Computed values

## TbKS2 (R-3m, rhombohedral), (11-20) surface plane, film 4.0 angstroms in thickness
HISS results
ionization energy: 6.1 eV

## Ga2NiCa (Cmcm, orthorhombic), (110) surface plane, film 3.7 angstroms in thickness
SG4 results
remark: doubtful: it includes the strain energy of another functional's geometry
surface energy per unit area: 1.3 J/m^2

## TiS2 (I41/amd), Ga substituting for Ti, 1 in 8
vdW-DF-cx results
remark: doubtful: it includes the strain energy of another functional's geometry
substitution energy E_sub: 3.5 eV

## La2FeGaC (P4/mmm)
LDA+SOC results
magnetization M: 0.0 μ_B/atom

## Ag2BaSiSe2Te2 (C2, monoclinic), (100) surface plane, film 11.0 angstroms in thickness
vdW-DF-cx results
remark: doubtful: it includes the strain energy of another functional's geometry
surface energy per unit area: 0.4 J/m^2

## Rh2Te (P31m, trigonal), neutral tellurium vacancy (site 1 of 2), rhodium-rich, 27 atoms/cell
DFT-r2SCAN results
ΔE_f: 3.0 eV

## Hg3Cd2Te5 (Imm2, orthorhombic), (100) surface plane, film 9.2 angstroms in thickness
DFT-r2SCAN results
surface energy per unit area: 0.2 J/m^2

## Mn3NbTaTi (I4/mmm, tetragonal)
GAM results
remark: doubtful: it includes the strain energy of another functional's geometry
formation enthalpy: 0.0 eV/atom

## K2TeSe3 (P21/c, monoclinic), (001) surface plane, film 6.3 angstroms in thickness
DFT-r2SCAN results
surface energy per unit area: 0.1 J/m^2

## Cu6Ba2P3 (P-62m, hexagonal), lanthanum replacing barium, 1/6 substitution
DFT-HSE06 results
electronic density of states near the Fermi level (within about 0.4 eV): 0.174 states/eV per atom

## CdBeGe2As4 (I-4, tetragonal), aluminum replacing cadmium, 1/5 substitution
MACE-MPA-0 (machine-learned potential) results
substitution energy E_sub: -0.5 eV

## V2WO5N (Cmm2, orthorhombic), closely spaced dopants
BLYP results
electronic density of states near the Fermi level (within about 0.4 eV): 0.483 states/eV per atom
electron spin polarization in an energy window around E_F: 85.02 %
net spin magnetisation per cell: 5.959 μB
largest local magnetic moment (spin contribution): 1.497 μB

## Zr3Se4Te2 (C2/m, monoclinic)
HSE06+D3(BJ) results
remark: doubtful: it includes the strain energy of another functional's geometry
formation enthalpy: -1.4 eV/atom

## VMo3S6Se2 (P-6m2, hexagonal), neutral molybdenum-on-sulfur antisite (site 2 of 3), 36-site supercell
HSEsol results
remark: doubtful: the moment doesn't fit the electron count, so bands are partly filled on this k-mesh
computed highest occupied to lowest unoccupied eigenvalue gap: 0.000 eV
net spin magnetisation per cell: 3.501 μB
largest local magnetic moment (spin contribution): 2.124 μB

## Cu2GeS3 (Fdd2, orthorhombic), phosphorus replacing sulfur (site 1 of 3), 1/12 substitution
DFT-PBEsol results
substitution energy E_sub: 1.0 eV

## Ta2Hf2Se7Te (Pm, monoclinic), bismuth replacing selenium (site 5 of 7), 1/14 substitution
HSE06+D3(BJ) results
substitution energy E_sub: 2.3 eV

## La4Cu3S4O4 (Fmm2), neutral Cu vacancy (site 1 of 2), 30-atom cell
DFT-r2SCAN results
electronic density of states near the Fermi level (within about 0.4 eV): 0.439 states/eV per atom

## AgPd2Zr (P4/mmm, tetragonal), (110) surface plane, film 9.7 angstroms in thickness
HSE03 results
remark: doubtful: it includes the strain energy of another functional's geometry
surface energy per unit area: 1.3 J/m^2

## Sn2MnBa3O9 (P-3m1, trigonal), neutral tin vacancy, 30-site supercell
DFT-PBEsol results
remark: doubtful: the moment doesn't fit the electron count, so bands are partly filled on this k-mesh
net spin magnetisation per cell: 4.62 μB
largest local magnetic moment (spin contribution): 2.248 μB

## wurtzite GaAs (P63mc, hexagonal), tellurium replacing gallium, 1/18 substitution
DFT-r2SCAN results
lattice parameter a: 4.036 angstrom
c-axis length: 6.630 angstrom
average bond length at the dopant site (4 nearest neighbors): 2.805 angstrom
atomic volume change ΔΩ/Ω_0: 2.822 %

## Hf2Mo3Si4 (P21/c), (100) surface, 12.5 Å film
WC results
remark: doubtful: it includes the strain energy of another functional's geometry
surface energy per unit area: 2.2 J/m^2

## monoclinic double perovskite WCoSr2O6
HISS results
largest local magnetic moment (spin contribution): 2.699 μB
expt.: ordered moment = 2.35 μB (powder, for Co, 4 K, neutron diffraction)

## Ru8VTa5Sc2 (I4/mmm, tetragonal)
DFT-PBEsol results
atomic volume: 15 A^3/atom

## MnTlSbI6 (P312, trigonal), neutral hydrogen at an interstitial site, 27-site supercell
DFT-r2SCAN results
computed maximum bandgap in the neighbourhood of the Fermi energy: 1.781 eV
computed highest occupied to lowest unoccupied eigenvalue gap: 1.781 eV

## L12 Al3Yb
DFT-HSE06 results
remark: doubtful: it includes the strain energy of another functional's geometry
formation enthalpy: -0.2 eV/atom
expt.: formation enthalpy = -130 kJ/mol, or -0.3368 eV/atom (powder, direct calorimetry)

## Zn5S2Te3 (I-4m2, tetragonal)
DFT-PBEsol results
Θ_D (elastic): 258.5 K

## Bi2MnSe4 (I41/amd, tetragonal), neutral hydrogen at an interstitial site, 28-atom simulation cell, with respect to the elemental phases
PET-OMat-S (machine-learned potential) results
ΔE_f: 0.8 eV

## InPd6W (P4/mmm, tetragonal), neutral palladium vacancy (next to 2 In, 8 Pd and 2 W), 32-atom simulation cell, with respect to the elemental phases
DFT-PBEsol results
ΔE_f: 2.0 eV

## Au4Pt4Ti (Cm, monoclinic)
DFT-HSE06 results
computed bandgap: 0.0 eV

## CoIr2W (Amm2, orthorhombic), copper replacing iridium (site 3 of 3), 1/16 substitution
DFT-r2SCAN results
electronic density of states near the Fermi level (within about 0.4 eV): 0.530 states/eV per atom
electron spin polarization in an energy window around E_F: 2.21 %
largest local magnetic moment (spin contribution): 1.374 μB

## Mg2Cd3SSe4 (Cm)
TASK results
optical transition energy (median): 7.492 eV

## fct PtFe, zinc replacing iron, 25% Zn doping
DFT (LDA) results
electronic density of states near the Fermi level (within about 0.4 eV): 0.972 states/eV per atom
electron spin polarization in an energy window around E_F: -52.78 %
net spin magnetisation per cell: 10 μB
largest local magnetic moment (spin contribution): 2.947 μB